Simulation summary

We ran rev-vdW-DF2 on Bi7 P1 S12 (Pm) and found that its calculated electronic band gap is 0.82 eV.
We ran DFT-LDA on C1 F1 K1 O3 Sr1 (P-6m2) and found that its calculated electronic band gap is 4.07 eV. Measurements on it find an optical gap of 6.36 eV (single crystal, UV transmission cut-off wavelength).
When Nb1 Rh5 V4 (P4/mmm) (+1.2% uniaxial strain along [100]) is calculated with optPBE-vdW, the calculated electronic band gap is 0.00 eV.
We ran WC on Ag2 Mg1 O1 Se3 Si1 (Cm) and found that its calculated electronic band gap is 0.00 eV.
When ordered Sc3Sn0.5Ge0.5S2 (C2/m) (+2% uniaxial strain along [010], other dimensions held) is calculated with HSE, the calculated electronic band gap is 0.00 eV.
We ran WC on Be4 Cd1 Te5 (I-4m2) and found that its calculated electronic band gap is 1.64 eV.
When Ga2SiGeO6 (P31m) (at 9 GPa) is calculated with mBEEF, the calculated electronic band gap is 4.21 eV.
When La1 O1 Si1 (R-3m) is calculated with PBE0-1/3, the calculated electronic band gap is 2.03 eV.